With PBE0, we obtain for ScBN2 in P3m1 a calculated smallest direct gap of 4.034 eV.

With HSE06@PBE, we obtain for GaAlO3 in I4/mcm (at 16 GPa) a calculated smallest direct gap of 1.834 eV. Experimentally, GaAlO3 (alloy, R-3c) has a band gap of 6.45 eV (film, XPS energy-loss onset).

With GW (G₀W₀@PBE), we obtain for SnSi4C5 in P3m1 (-2.4% biaxial strain in the (0001) plane) a calculated smallest direct gap of 2.902 eV.

Calculations on PbSnP2 in R3m (on the lattice of PbSnAs2) with LDA (remark: doubtful: the gap is so narrow that the bands may be crossed or inverted) yield a calculated smallest direct gap of 0.184 eV.

Calculations on HfZrSi2O8 in I-4m2 with PBE0@PBE yield a calculated smallest direct gap of 7.960 eV.

With HSE06@PBE, we obtain for KLiH2Te2 in Pm (-0.8% uniaxial strain along [001]) a calculated smallest direct gap of 3.100 eV.

With PBE, we obtain for GeHf3O8 in C2/m a calculated smallest direct gap of 2.292 eV.

With PBE, we obtain for scheelite-type PWO in I41/a (at 6 GPa) a calculated smallest direct gap of 3.205 eV. Measurements on PbWO4 (scheelite, I41/a) at ambient pressure find a band gap of 3.9 eV.

Calculations on InGa2AlP4 in Cm (+1% biaxial strain in the (010) plane) with GLLB-SC yield a calculated smallest direct gap of 2.304 eV.

Calculations on B3 magnesium sulfide with GW (G₀W₀@PBE) yield a calculated smallest direct gap of 5.138 eV.

Calculations on Mg4ZrSnO8 in P2/m with HSE06 yield a calculated smallest direct gap of 5.239 eV.

With PBE, we obtain for Sn4S5Se3 in Cm a calculated smallest direct gap of 0.902 eV. In the lab, SnS1.25Se0.75 (alloy, P-3m1) shows an optical gap of 1.71 eV (300 K, piezoreflectance).

With r2SCAN, we obtain for Ba2BiSbO6 in Fm-3m (-1.2% biaxial strain in the (001) plane) a calculated smallest direct gap of 3.395 eV.

With HSE06, we obtain for SiPI in Ima2 a calculated smallest direct gap of 1.372 eV.

Calculations on Al4SbAs2P in P-42m with GW (G₀W₀@PBE) yield a calculated smallest direct gap of 1.164 eV.

Calculations on GeSiO4 in Cmmm (-2.4% uniaxial strain along [001]) with HSE06@PBE yield a calculated smallest direct gap of 5.316 eV.

With WC, we obtain for zinc-blende magnesium selenide a calculated smallest direct gap of 2.488 eV. Experimentally, MgSe (F-43m) has a band gap of 4.05 eV (zinc blende, 300 K).

Calculations on Mg5Zn3S8 in R3m with r2SCAN yield a calculated smallest direct gap of 1.773 eV.

Calculations on zinc-blende aluminum phosphide (+1.12% shear strain between [110] and [001]) with GW (G₀W₀@PBE) yield a calculated smallest direct gap of 4.310 eV. In the lab, unstrained AlP (zincblende, F-43m) shows a smallest direct gap of 3.62 eV (300 K, excitonic gap, photoluminescence).

Calculations on potassium hexabromoselenate in Fm-3m (at 2 GPa) with GLLB-SC yield a calculated smallest direct gap of 3.007 eV.

Calculations on Na3NbO8 in I-42m with r2SCAN yield a calculated smallest direct gap of 3.221 eV.

Calculations on YGe2SbTe5 in P3m1 (on the lattice of ScGe2SbTe5) with HSE03 yield a calculated smallest direct gap of 0.675 eV.

With PBEsol, we obtain for InAl2N3 in Cmc21 a calculated smallest direct gap of 2.244 eV.

Calculations on K2NaYF6 in Fm-3m with HSE06@PBE yield a calculated smallest direct gap of 8.428 eV.

With rSCAN, we obtain for cubic SrTiO3 in Pm-3m a calculated smallest direct gap of 2.635 eV. Measurements on it find a smallest direct gap of 3.75 eV (perovskite, ellipsometry).

Calculations on BiPTa2O4Se4 in Cm with PBEsol yield a calculated smallest direct gap of 1.473 eV.

With PW91, we obtain for LuBi2O4Br in P4/mmm a calculated smallest direct gap of 1.689 eV.

Calculations on wurtzite zinc selenide in P63mc with HSE06@PBE yield a calculated smallest direct gap of 2.153 eV. Measurements on it find a band gap of 2.8 eV (wurtzite).

Calculations on In5GaSe5S in P3m1 (+3% uniaxial strain along [1-100], other dimensions held) with r2SCAN+D3(BJ) yield a calculated smallest direct gap of 0.429 eV.

Calculations on Ca2ZrTiO6 in Fm-3m (on the lattice of Sr2ZrTiO6) with r2SCAN0 yield a calculated smallest direct gap of 4.995 eV.

With WC, we obtain for lithium fluoride a calculated smallest direct gap of 9.122 eV. When it is measured, the band gap is 13.7 eV (rock salt, mostly low-temperature values).

With LDA, we obtain for OsTeSe in Pmn21 a calculated smallest direct gap of 0.978 eV.